DFT results

Within HSE06, on r2SCAN+rVV10's cells, I10OsY6 (P-1) is found to have a HSE06 gap's slope with pressure of -56.8 meV per GPa and a slope of the HSE06 band gap with the logarithm of the volume of 1.17 eV.
Within r²SCAN, Hg2Mg (I4/mmm) is found to have a volume of 21.7 Å³/atom. As measured, Hg2Mg (I4/mmm) has a volume of 21.60 Å³/atom (diffraction).
CaMn4Si4Y3 (P4mm) was studied in r²SCAN, where its energy of formation equals -0.61 eV/atom.
CaS2Te2Y2 (R-3m) was studied in PBE, where its energy of formation equals -1.72 eV/atom.
EuPtSi (P213) was studied in PBE, where its energy of formation equals -1.05 eV/atom.
Within r2SCAN+rVV10, Cl7FeTa (P4_2/mmc) is found to have a spin polarisation of a current along its best direction of 0.0 %, a largest altermagnetic splitting of 0.00 eV, a mean altermagnetic splitting of 0.000 eV and a lead of the best altermagnetic order over the best other of -3.6 meV per magnetic atom.
O4OsSr (Pc) was studied in r²SCAN, where its energy of formation equals -1.85 eV/atom.
Within r²SCAN, GaTiZr (P6_3/mmc) is found to have a volume of 17.9 Å³/atom.
Within r2SCAN+rVV10, CaO6OsPb2 (P2_1/c) is found to have a density of 8.96 g/cm³, a cohesive energy of 5.12 eV/atom and a states at Fermi level of 0.202 per eV per atom.
double perovskite Ba2CaO6Te was studied in HSE06, where its theoretical band gap equals 5.22 eV.
Within r2SCAN linear response, Monte Carlo, AgF3Pd (R-3c) is found to have a Néel temperature by linear response of 488 K.
Within r²SCAN, LiNi2Si (Fm-3m) is found to have a density of 6.13 g/cm³, a cohesive energy of 4.37 eV/atom and a states at Fermi level of 0.54 per eV per atom.
Within r2SCAN+U, PbVF7 (Pm) (remark: without LO-TO splitting) is found to have a top optical phonon of 715 cm-1.
HfO2 (I41/acd) was studied in r2SCANh, where its theoretical least direct gap equals 5.35 eV and its density equals 10.82 g/cm³. Measurements on HfO2 (monoclinic, P21/c) find a smallest direct gap of 5.61 eV (powder, 300 K, diffuse reflectance). Measurements on HfO2 (phase not stated) find a density of 10.2 g/cm³.
Within r²SCAN, B3Ca4O10Y (Cm) is found to have a density of 3.29 g/cm³, an energy above competing phases of 2 meV/atom and a cohesive energy of 6.54 eV/atom. As measured, it has a density of 3.269 g/cm³.
Bi3SbI2Br2 (Cm) (gap: HSE06, wavelength: 589, thickness: 500) was studied in r2SCAN+rVV10 with independent particles and HSE06's gap, where absorption reaches 1 per μm (remark: by direct transitions alone, 0.10 eV above the indirect gap), where its photon energy at which absorption reaches 1 per μm equals 1.09 eV.
BeAlB (F-43m) was studied in r²SCAN, where its bulk modulus equals 146 GPa.
Tl2PoSe4 (Pmc21) was studied in HSE06, where its theoretical least direct gap equals 1.15 eV and its theoretical band gap with spin-orbit coupling equals 0.96 eV.
Within PBE, K4PbO4 (I-4) (no spin) is found to have a theoretical band gap of 1.56 eV.
Fe3NPt (Pm-3m) was studied in PBEsol, where its net moment equals 1.57 μB/atom. Experimentally, it has a saturation moment per atom of 1.58 μB (fcc).
BaIr (Pm-3m) was studied in PBE, where its net moment equals 0.00 μB/atom.
ClN3S4 (Fmm2) was studied in rev-vdW-DF2, where its net moment equals 0.00 μB/atom.
Within HSE06, Ag4KO4V (F-43m) is found to have a theoretical band gap of 3.37 eV.
Y6Pd2Sn (Immm) was studied in r²SCAN, where its volume equals 27.1 Å³/atom.